Simulation summary

Q: What does HSE06 give for orthorhombic Rb2Cu2STe (Amm2, orthorhombic) (-3% [010] uniaxial strain)?
A: The longest distance from Te to its first shell of neighbours is 2.453 Å.

As measured, TiO2 (anatase, I41/amd) has a hole mass of 0.8 m_e.
Task: estimate the PBEsol result for brookite TiO2 (Pbca).
Answer: hole mass (harmonic mean over directions) 1.470 m_e

Task: estimate the rVV10 result for C3H5AuClN (P21/m) (at 2 GPa).
Answer: volume 10.9 Å³ per atom

Q: What does HISS give for hexagonal Nb2RuAl3 (P63/mmc, hexagonal)?
A: The density of states within about 0.4 eV of the Fermi level is 0.478 states/eV per atom, the shear modulus (Hill average) is 104.4 GPa, the Young's modulus (Hill average) is 265.2 GPa, the elastic constant C11 is 307.1 GPa, the elastic constant C12 is 122.0 GPa and the elastic constant C13 is 137.4 GPa.

Task: estimate the SevenNet-0 (machine-learned potential) result for cubic Y3Cr5O12 (Ia-3d, cubic) (remark: without LO-TO splitting).
Answer: highest zone-center phonon frequency 670 cm⁻¹

Task: estimate the PBEsol result for monoclinic TiNb4 (C2/m, monoclinic) (-1.6% [100] uniaxial strain).
Answer: density of states within about 0.2 eV of the Fermi level 1.522 states/eV per atom, energy relative to the unstrained cell 1.795 meV/atom and uniaxial stress, positive in tension -1.738 GPa

Task: estimate the r2SCAN result for monoclinic YAlTa2O8 (P2, monoclinic).
Answer: mean distance from the Al site to its 8 nearest neighbours 2.289 Å

Experimentally, CO2 (alpha-CO2 (cubic), Pa-3) has a highest zone-centre phonon of 2344 cm⁻¹ (film, 65 K, infrared transmission spectroscopy).
Q: What does SevenNet-l3i5+D3(BJ) (machine-learned potential) give for carbon dioxide phase I (under 4 GPa) (remark: without LO-TO splitting)?
A: The highest zone-center phonon frequency is 2274 cm⁻¹.